Simulation summary

r²SCAN+D4 predicts that 1T-tantalum diselenide has a mean atomic volume of 22 A^3/atom. Experimentally, TaSe2 (P63/mmc) has a volume of 21.58 Å³/atom (diffraction).

DFT (r2SCAN) predicts that D022 TiAl3 in I4/mmm has a mean atomic volume of 16 A^3/atom.

DFT (r2SCAN) predicts that HfTi₂Ge in P4₂/n has a mean atomic volume of 18 A^3/atom.

DFT (r2SCAN) predicts that Mg₁₃In₃ in P-6m2 has a mean atomic volume of 22 A^3/atom.

PBE0 predicts that Ba₁₇Ca₉SnO₂₇ in P3m1 has a mean atomic volume of 19 A^3/atom.

r²SCAN+rVV10 predicts that Cu₂InTe₃ in Cc has a mean atomic volume of 28 A^3/atom.

DFT (r2SCAN) predicts that Ca₃YNi₈ in R3m has a mean atomic volume of 15 A^3/atom.

r²SCAN+rVV10 predicts that Sb₄Te₃S₃ in Pmc2₁ has a mean atomic volume of 29 A^3/atom.

r²SCAN+rVV10 predicts that Sc₄As₂O in I4/mmm has a mean atomic volume of 18 A^3/atom.

DFT (r2SCAN) predicts that CuIn₃As₂Se₂ in P-4m2 has a mean atomic volume of 27 A^3/atom.

DFT (r2SCAN) predicts that Pd3Ga in Pm-3m has a mean atomic volume of 15 A^3/atom.

DFT (r2SCAN) gives perovskite CaNbO₃ a mean atomic volume of 12 A^3/atom.